Calculated properties

Ca2Ni3Ge2Si2 (P-4m2)
functional: r2SCAN
net spin moment: 0.00 μB per atom

ReTc$_{2}$O$_{6}$ (P2$_{1}$)
functional: r2SCAN
max. atomic moment: 0.96 Bohr magnetons
μ_0M_s: 0.11 T
absolute DOS spin polarization at E$_{F}$: 63 %
energy by which FM order is favored over the best competing order: -57 meV per magnetic atom

HfIrAl (P$\bar{6}$2m)
functional: r2SCAN
cell volume per atom: 17.0 Å³/atom

lead magnesium tungstate (Pb$_{2}$MgWO$_{6}$) (Cm)
functional: r2SCAN+rVV10
net spin moment: 0.00 μB per atom

TiSe (P63/mmc)
functional: PBEsol
calculated band gap: 0.00 eV

K3Sc2Bi3 (Pmmn)
functional: HSE06
calculated band gap: 0.98 eV

KMnO2 (P21/m)
functional: r2SCAN+U
formation energy: -1.97 eV/atom

TiSnO$_{3}$ (R$\bar{3}$)
functional: r2SCAN+U
calculated band gap: 1.57 eV
measured: band gap = 1.82 eV (powder, diffuse reflectance)